ZnLi₂GeO₄ [C2/m] was studied in GW (G0W0@PBEsol), where its calculated smallest direct gap equals 5.163 eV.

ordered W₀.₅Mo₀.₅Se₂ [P6̄m2] ((0001) biaxial strain, ε∥ = +2.25%, ε⊥ = 0) was studied in GFN1-xTB (tight binding) (remark: without LO-TO splitting), where its highest-frequency Γ mode without LO–TO splitting equals 294 cm⁻¹.

ordered Hf₀.₂₅Ti₀.₇₅N [Cmmm] (strained +1.5% in shear between [100] and [010]) was studied in DFT (LDA), where its density of electronic states g(E) within roughly 0.2 eV on either side of the Fermi level equals 0.389 states/eV per atom, its E_strain equals 1.107 meV atom⁻¹ and its shear stress component equals 2.426 GPa.

Within DFT (r2SCAN), ordered Ge₀.₉Si₀.₁ [I4̄m2] is found to have a hole eff. mass (directional harmonic avg.) of 0.074 m0.

Within DFT-PBE, Ag2Cu3NiSn2 [R3m] (at 4.5 GPa) is found to have an average volume per atom of 15.5 Å³ per atom.

An atomically thin sheet of AlGaMnS₄ (in-plane uniaxial ε = +4.5%, ⊥ shortest lattice translation, other dimensions kept constant) was studied in DFT-PBEsol, where its density of electronic states g(E) within roughly 0.2 eV on either side of the Fermi level equals 0.239 states/eV per atom, its spin polarisation near the Fermi level equals 21.58 % and its maximum local spin moment equals 3.994 μB.

Within EAM (force field), Cu₅Pt [P2/m] is found to have a Voigt–Reuss–Hill shear modulus of 52.89 GPa and a modulus of elasticity (Hill average) of 140.9 GPa.

Within DFT-PBE, WTa [Cmmm] is found to have an E_f of -0.06 eV atom⁻¹.

InAg [P4mm] (initially P4mm) was studied in PBE+D3 (remark: doubtful), where its density of electronic states g(E) within roughly 0.2 eV on either side of the Fermi level equals 0.359 states/eV per atom.

SnSi₂Ge₃ [Cc] ((001) biaxial strain, ε∥ = +1.5%, ε⊥ = 0) was studied in r2SCAN+rVV10, where its hole eff. mass (directional harmonic avg.) equals 0.105 m0.

NaSbSeTe [R3m] was studied in DFT-PBEsol, where its average volume per atom equals 28.4 Å³ per atom.

Within DFT-PBEsol, ordered AgTa₀.₅Nb₀.₅O₃ [R3] is found to have a calculated smallest direct gap of 1.723 eV.

Within PBE+D3, GaSb [P63mc] (on the lattice of InSb) is found to have an incompressibility of 18 GPa. As measured, unstrained GaSb (zincblende, F-43m) has a bulk modulus of 57 GPa.

Pd₃Hf [R3̄m] was studied in PET-OMat-S (machine-learned potential), where its E_f equals -0.87 eV atom⁻¹. Experimentally, Pd3Hf (P63/mmc) has a formation enthalpy of -354 kJ/mol (powder, direct synthesis calorimetry).

Sn₂CuAgNi₄ [Pm] was studied in DFT-PBE, where its density of electronic states g(E) within roughly 0.2 eV on either side of the Fermi level equals 0.657 states/eV per atom.

Within rVV10, CdZnTe2 [R3m] (-4.5% biaxial strain in the (0001) plane) is found to have a calculated smallest direct gap of 0.504 eV.